DFT results

With SCAN, we obtain for Co3NiSi8 (#47) (+3% uniaxial strain along [001]) a computed band gap Eg of 0.00 eV.
Calculations on In3Ga3Al2Sb8 (P3m1) with PET-OMat-S (machine-learned potential) (remark: without LO-TO splitting) yield a highest Γ-point phonon frequency of 301 1/cm.
With DFT-PBEsol, we obtain for NiZn5O6 (P3m1) (-1% biaxial strain in the (0001) plane) a strain perpendicular to the (0001) plane of 1.190 %.
Calculations on a free-standing 2D crystal of GaSbSeTe2 with WC (remark: doubtful: the gap is so narrow that the bands may be crossed or inverted) yield a computed lowest direct bandgap of 1.026 eV.
Calculations on InP (-1.5% biaxial strain in the (001) plane) with DFT-PBEsol yield a computed lowest direct bandgap of 0.607 eV. Experimentally, unstrained InP (zincblende, F-43m) has a band gap of 1.34 eV (300 K, direct).
With DFT-PBEsol, we obtain for Ba2SrTi3O9 (#65) (remark: doubtful: it includes the strain energy of another functional's geometry) a formation energy of -3.26 eV/atom.
Calculations on WMo3Te8 (#44) with optB88-vdW (remark: doubtful: it includes the strain energy of another functional's geometry) yield a formation energy of -0.12 eV/atom.
Calculations on KCuO (#139) with SevenNet-0+D3(BJ) (machine-learned potential) yield an average volume per atom of 19.2 A^3/atom. When it is measured, the volume is 19.82 Å³/atom (diffraction).
With WC, we obtain for TlCu4S3 (P4/mmm) a computed band gap Eg of 0.00 eV.
Calculations on Sn2Si6C7Ge (#156) (+1.6% biaxial strain in the (0001) plane) with DFT (LDA) (remark: doubtful) yield a ΔE vs. the undeformed cell of 7.453 meV atom⁻¹.
Calculations on AlB2 (P6/mmm) (+1.5% biaxial strain in the (10-10) plane) with DFT-PBEsol yield an average volume per atom of 8.7 A^3/atom.
With DFT-PBE, we obtain for TlAlTi2S6 (#25) (remark: doubtful: it relaxed to a cell whose proportions differ from the given one's by over 8%; without LO-TO splitting) a highest Γ-point phonon frequency of 554 1/cm.
With rev-vdW-DF2, we obtain for GaN5O14 (I-4) an average volume per atom of 12.5 A^3/atom. In experiments on GaN5O14 (C2), the volume is 12.78 Å³/atom (173 K, diffraction).
Calculations on In3GaTeSe3 (P3m1) (-1% uniaxial strain along [11-20]) with PBE+D3(BJ) yield a length of lattice vector a of 4.044 Å, a c-axis length of 16.59 Å, a density ρ of 5.540 g/cm3, a mean nearest-neighbor separation of 2.649 Å, a shortest center-to-vertex distance in the In coordination polyhedron of 2.617 Å and a d_max from In to its first coordination shell of 2.790 Å.
Calculations on Sr2BiTaO6 (#38) with DFT-PBEsol yield a d_max from Bi to its first coordination shell of 2.346 Å.
With DFT-PBE, we obtain for cubic perovskite PbSnO3 (Pm-3m) an average electron effective mass of 0.20 m₀.
Calculations on YBa2Cu3O7 (Pmmm) with DFT-r2SCAN yield a length of lattice vector a of 3.811 Å, a lattice parameter b of 3.873 Å, a c-axis length of 11.64 Å, a density ρ of 6.441 g/cm3, a mean nearest-neighbor separation of 2.073 Å and a shortest center-to-vertex distance in the Cu coordination polyhedron of 1.851 Å. In the lab, it shows a = 3.813, b = 3.88, c = 11.633 Å (diffraction, on the paper's own axes) and a density of 6.38 g/cm³ (300 K, oxygen content 7-y, X-ray density).
Calculations on MgZn2O3 (#8) (Cm order with 44% unlike pairs) with MACE-MPA-0+D3(BJ) (machine-learned potential) yield an average volume per atom of 12.0 A^3/atom.
With DFT-PBEsol, we obtain for V2MnRu (#123) an average volume per atom of 12.2 A^3/atom.
With PBE+D2, we obtain for FeCoPdNi (#47) a net magnetization of 1.40 μ_B/atom. Measurements on Fe0.25Co0.25Ni0.25Pd0.25 (alloy, Fm-3m) find a saturation moment per atom of 1.478 μB (magnetization isotherm at 50 K).
With WC, we obtain for Bi2O2Te (I4/mmm) a computed band gap Eg of 0.00 eV.
Calculations on Ni2CuAg (#216) with MACE-MPA-0 (machine-learned potential) yield an elastic stiffness coefficient c11 of 122.9 GPa, an elastic stiffness coefficient c12 of 141.1 GPa and an elastic stiffness coefficient c44 of 78.39 GPa.
With DFT (LDA), we obtain for a sheet of ZrTe2 (+1.5% biaxial strain in its plane) (remark: without LO-TO splitting) a highest Γ-point phonon frequency of 215 1/cm.
With r2SCAN+rVV10, we obtain for Cd2SSe (P4/nmm) a computed band gap Eg of 0.17 eV.
Calculations on CdSn4S5 (I4/mmm) (+1.5% biaxial strain in the (001) plane) with DFT-PBEsol yield an average volume per atom of 23.7 A^3/atom.
Calculations on Zr3MoN4 (Cmmm) (at 3 GPa) with DFT (LDA) yield an average DOS within approximately ±0.2 eV of the Fermi level of 0.313 states/eV per atom.
Calculations on CdZn3O4 (#8) (P1 order with 46% unlike pairs) with DFT-PBEsol yield a formation energy of -1.35 eV/atom.
Calculations on zinc-blende CuCl (started as R3m) with RPBE yield an average volume per atom of 21.4 A^3/atom. When it is measured, the volume is 19.90 Å³/atom (diffraction).
Calculations on Al3PAs2 (#156) (+0.5% biaxial strain in the (0001) plane) with DFT-PBE yield a computed lowest direct bandgap of 2.122 eV.
With DFT-r2SCAN, we obtain for InAl2As3 (#156) (+2.4% uniaxial strain along [0001]) a lowest optical-branch frequency at the BZ center (negative for an imaginary mode) of 52.96 1/cm.
Calculations on alpha-CsSnBr3 with DFT-r2SCAN yield a compression modulus of 22 GPa.
With DFT-PBE, we obtain for PbCd2ZnSe4 (P3m1) (at 1.5 GPa) a length of lattice vector a of 4.246 Å, a c-axis length of 15.02 Å, a density ρ of 5.759 g/cm3, a mean nearest-neighbor separation of 2.616 Å, a shortest center-to-vertex distance in the Zn coordination polyhedron of 2.498 Å and a d_max from Zn to its first coordination shell of 2.534 Å.